With BLYP, we obtain for NaV2O5 [Pmmn] a volume of 13.5 Å³/atom. Experiment gives it a volume of 12.25 Å³/atom (295 K, diffraction).

Calculations on LaTi2Al20 [Fd-3m] with LAK yield a net moment of 0.00 μB/atom.

With AM05, we obtain for rock-salt PbTe [Fm-3m] a longitudinal speed of sound of 3.06 km/s, a transverse speed of sound of 1.79 km/s and a Debye temperature of 174 K. Experiment gives PbTe (Fm-3m) a longitudinal speed of sound of 2910 m/s, or 2.91 km/s (300 K, ultrasonic pulse-echo), a transverse speed of sound of 1610 m/s (300 K, ultrasonic pulse-echo) and a Debye temperature of 128 K.

With DFT-PBEsol, we obtain for EuMnO3 [Pnma] a bulk modulus of 166 GPa. As measured, it has a bulk modulus of 170 GPa (orthorhombic perovskite, 300 K, synchrotron powder XRD in diamond anvil cell).

Calculations on Ba2GaSe4 [P21/c] with r²SCAN+D3 yield an energy of formation of -1.70 eV/atom.

With vdW-DF-cx, we obtain for Re2C [P63/mmc] a lattice constant a of 2.841 Å and a lattice constant c of 9.846 Å. Experimentally, it has a = 2.842, c = 9.858 Å (powder XRD).

Calculations on monoclinic Fe4Al13 with DFT (LDA) yield a lattice constant a of 15.170 Å, a lattice constant b of 7.887 Å, a lattice constant c of 12.221 Å and a cell angle β of 107.67 degrees. In experiments on Fe4Al13 (C2/m), a = 15.495, b = 8.084, c = 12.491 Å (monoclinic, powder XRD, on the paper's own axes).

With vdW-DF3-opt2, we obtain for orthorhombic BiTaO4 a lattice constant a of 5.677 Å, a lattice constant b of 11.786 Å and a lattice constant c of 4.989 Å. As measured, BiTaO4 (Pnna) has a = 5.638, b = 11.773, c = 4.961 Å (diffraction, on the paper's own axes).

Calculations on brucite Mg(OH)2 [P-3m1] with vdW-DF2, Reuss's bound, as under hydrostatic pressure yield a bulk modulus of 35 GPa. In the lab, it shows a bulk modulus of 40 GPa (brucite, 298 K).

Calculations on zinc-blende InP with DFT (r2SCAN) yield a bulk modulus of 67 GPa. Experiment gives it a bulk modulus of 71 GPa (cubic).

Calculations on Heusler Co2FeGe [Fm-3m] with r²SCAN+D3 yield a volume of 11.4 Å³/atom.

With HSEsol, we obtain for CeNiC2 [Amm2] a bulk modulus of 147 GPa.

With HSE06+D3, we obtain for InF3 [R-3c] an energy of formation of -2.65 eV/atom. When it is measured, the formation enthalpy is -1189.9 kJ/mol (298 K).

With B3LYP, we obtain for scheelite SrWO4 [I41/a] (on the r2SCAN structure) a computed least direct gap of 6.37 eV.

With revPBE, we obtain for Nowotny–Juza LiZnN a lattice constant a of 4.965 Å. In experiments on LiZnN (F-43m), a = 4.877 Å (C1_b, ordered).

With OFR2, we obtain for AgTe [Pnma] an energy of formation of -0.04 eV/atom.

Calculations on PtSe2 [P-3m1] with MS2 yield a volume of 23.6 Å³/atom. As measured, PtSe2 (P-3m1) has a volume of 20.18 Å³/atom (diffraction).

Calculations on defect chalcopyrite ZnGa2Se4 [I-4] with DFT-PBEsol yield a volume of 23.6 Å³/atom.

Calculations on Tl3AsSe3 [R3m] with DFT-PBE yield an energy of formation of -0.32 eV/atom.

Calculations on Bi12GeO20 [I23] (on the r2SCAN structure) with r²SCAN with independent particles and r²SCAN's gap yield an electronic permittivity of 5.84.

Calculations on D024 ZrPd3 with hybrid DFT (HSE06) yield a lattice constant a of 5.632 Å and a lattice constant c of 9.270 Å. Experiment gives it a = 5.612, c = 9.235 Å.

With PBE+D3, we obtain for CsSbS2 [P21/c] a volume of 32.1 Å³/atom. In experiments on it, the volume is 32.64 Å³/atom (diffraction).

With HSE06, corrected for spin-orbit coupling, we obtain for AlSb [F-43m] a computed least direct gap of 2.04 eV. As measured, it has a smallest direct gap of 2.2 eV (Gamma-point gap).

With revPBE+D3, we obtain for PtTe [R-3m] a lattice constant a of 3.950 Å and a lattice constant c of 19.263 Å. Measurements on it find a = 3.961, c = 19.815 Å (ZrCl-type rhombohedral, 200 K, hexagonal setting, single crystal x-ray diffraction).

Calculations on monoclinic CrS with r²SCAN+D3 (remark: D3 may have made this false) yield a volume of 16.2 Å³/atom. Experimentally, CrS (P63/mmc) has a volume of 14.81 Å³/atom (diffraction).

With HSE06+D3, we obtain for MnP-type PtSi an energy of formation of -0.83 eV/atom. Experimentally, it has a formation enthalpy of -120 kJ/mol (298.15 K).

Calculations on Pb [Fm-3m] with r²SCAN+D4 yield an isotropic shear modulus of 11.4 GPa, an isotropic Young's modulus of 31.5 GPa, an isotropic Poisson's ratio of 0.387, an elastic constant C11 of 53.6 GPa, an elastic constant C12 of 42.6 GPa and an elastic constant C13 of 42.6 GPa. As measured, it has a shear modulus of 5.59 GPa (fcc), a Young's modulus of 15.69 GPa (fcc), a Poisson's ratio of 0.44 (fcc), a C11 of 49.5 GPa (fcc, single crystal, 298 K) and a C12 of 42.3 GPa (fcc, 298 K).

With SCAN, we obtain for T1-Mo5Si3 a net moment of 0.00 μB/atom.

Calculations on beta-CoAl with MS2 yield a bulk modulus of 165 GPa. Experimentally, it has a bulk modulus of 162 GPa (CsCl type).

With BLYP, we obtain for η-TiNi3 an energy of formation of -0.49 eV/atom. As measured, TiNi3 (P63/mmc) has a formation enthalpy of -140 kJ/mol (D024).

With vdW-DF2, we obtain for CsMnBr3 [P63/mmc] (remark: in its own antiferromagnetic order) a net moment of 0.00 μB/atom.

Calculations on Co3O4 [Fd-3m] with DFT (r2SCAN) yield a bulk modulus of 228 GPa. When Co3O4 (Fd-3m) is measured, the bulk modulus is 190.5 GPa (polycrystal, 295 K, resonant ultrasound spectroscopy).